DFT results

PBEsol+U run on PrAuSn in P63mc, on the lattice of PrAuGe (remark: doubtful: the run may have ended in a false, metastable or unconverged electronic or spin state) finished: net magnetization = 0.8 μ_B/atom
HISS run on AgMnO2 in No. 12, under biaxial strain of +2% in the (100) plane, other dimensions fixed (remark: not the ground state) finished: net magnetization = 1.0 μ_B/atom
PBEsol+SOC run on Sr2CoZnO2Se2 in No. 156 (remark: not the ground state) finished: net magnetization = 0.4 μ_B/atom
PBEsol run on CaMnF6 in R-3, -4.5% uniaxial strain along [0001] finished: net magnetization = 0.4 μ_B/atom
AM05 run on Cs2KMoI6 in No. 225 finished: net magnetization = 0.3 μ_B/atom
PBEsol+SOC run on MnPt2Ni9 in No. 164 finished: net magnetization = 0.8 μ_B/atom
HISS run on MnHgS2 in No. 156, same cell size and shape as CdHgS2 finished: net magnetization = 1.2 μ_B/atom
r²SCAN+rVV10 run on Co2MnSn in No. 225 finished: net magnetization = 1.3 μ_B/atom [measured: saturation moment per atom = 1.27 μB (saturation magnetisation)]
optB88-vdW run on MnCo in Pm-3m, +3.6% biaxial strain in the (110) plane, other dimensions held finished: net magnetization = 2.0 μ_B/atom
HSE06 run on Hf2TiVN in No. 123, same cell size and shape as Hf2TiTaN finished: net magnetization = 0.4 μ_B/atom
LDA run on BaNi2Sn2O7 in I4/mmm (remark: not the ground state) finished: net magnetization = 0.2 μ_B/atom
HSE12 run on ε-triiron nitride finished: net magnetization = 2.4 μ_B/atom [measured: saturation moment per atom = 1.51 μB (average per Fe atom)]